First-principles data

Q: What does SevenNet-0 (machine-learned potential) give for K2NaNF6 (space group Fm-3m, no. 225)?
A: The atomic volume is 13.8 Å3/atom.

Q: What does r²SCAN give for NiAg (space group Pmma, no. 51) (remark: doubtful)?
A: The atomic volume is 13.9 Å3/atom.

Task: estimate the GGA-PBEsol result for NbNiSi (space group Imma).
Answer: atomic volume 12.8 Å3/atom

Task: estimate the GGA-PBEsol result for CdZn2HgSe4 (space group I-4, no. 82).
Answer: atomic volume 25.3 Å3/atom

Q: What does PET-OMat-S (machine-learned potential) give for Sr3MnO (space group Pm-3m, no. 221)?
A: The atomic volume is 29.5 Å3/atom.

Q: What does r²SCAN give for YWO4 (space group I41/a, no. 88)?
A: The atomic volume is 12.5 Å3/atom.

Q: What does r2SCAN+D3(BJ) give for As2SO2 (space group C2, no. 5) ((001) biaxial strain, ε = +1.5%)?
A: The atomic volume is 19.6 Å3/atom.

Q: What does rVV10 give for NOCl (space group Pnma)?
A: The atomic volume is 17.8 Å3/atom.

Q: What does r²SCAN give for Nb2MoGe2 (space group P4/mbm)?
A: The atomic volume is 16.2 Å3/atom.

Q: What does BEEF-vdW give for MoCo3SiGe3 (space group P1) (at 2.5 GPa)?
A: The atomic volume is 13.0 Å3/atom.

Q: What does HSE give for In6TaVO8 (space group Pmm2) (+0.8% biaxial strain in the (001) plane)?
A: The atomic volume is 20.0 Å3/atom.

Task: estimate the GFN1-xTB (tight binding) result for InGa4P4Sb (space group Imm2) (+2% biaxial strain in the (001) plane).
Answer: atomic volume 24.4 Å3/atom

Task: estimate the PET-OMat-S (machine-learned potential) result for Co6Al2BC (space group R-3m, no. 166).
Answer: atomic volume 10.5 Å3/atom

Q: What does HSE give for MgZn3Hg2Te6 (space group C2) (+0.8% biaxial strain in the (001) plane)?
A: The atomic volume is 31.9 Å3/atom.

Q: What does rVV10 give for C6H8Al2O4 (space group P-1, no. 2)?
A: The atomic volume is 9.8 Å3/atom.

Q: What does r²SCAN give for Ba4Mg4AlGa3 (space group I4mm, no. 107) (uniaxial strain ε = +0.75% along [110])?
A: The atomic volume is 31.0 Å3/atom.

Q: What does SevenNet-0 (machine-learned potential) give for Mg2CdSnO4 (space group Imm2, no. 44)?
A: The atomic volume is 16.8 Å3/atom.

Task: estimate the PET-OMat-S+D3(BJ) (machine-learned potential) result for In4Te2SeS (space group R3m) (+0.75% biaxial strain in the (0001) plane).
Answer: atomic volume 31.6 Å3/atom

Task: estimate the GGA-PBEsol result for alpha-Bi2O3 (space group P21/c, no. 14) ((001) biaxial strain, ε = +4.5%).
Answer: atomic volume 17.3 Å3/atom
In the lab, unstrained Bi2O3 (P21/c) shows a volume of 16.47 Å³/atom (diffraction).

Task: estimate the GGA-PBEsol result for HfTa3C3Si (space group R3m, no. 160).
Answer: atomic volume 12.7 Å3/atom

Task: estimate the r²SCAN result for GaAl3SbAs3 (space group P3m1) (-1.2% biaxial strain in the (0001) plane).
Answer: atomic volume 24.0 Å3/atom

Q: What does LDA give for C22H12S4 (space group P-1, no. 2) (remark: doubtful: the cell isn't fully relaxed)?
A: The atomic volume is 10.0 Å3/atom.
In experiments on it, the volume is 10.92 Å³/atom (93 K, diffraction).

Task: estimate the r²SCAN result for Cd5S2Te3 (space group R-3m, no. 166).
Answer: atomic volume 24.9 Å3/atom

Task: estimate the r2SCAN+D3(BJ) result for 1T-NbSe2 (space group P-3m1, no. 164).
Answer: atomic volume 21.8 Å3/atom
Measurements on NbSe2 (P-6m2) find a volume of 22.24 Å³/atom (diffraction).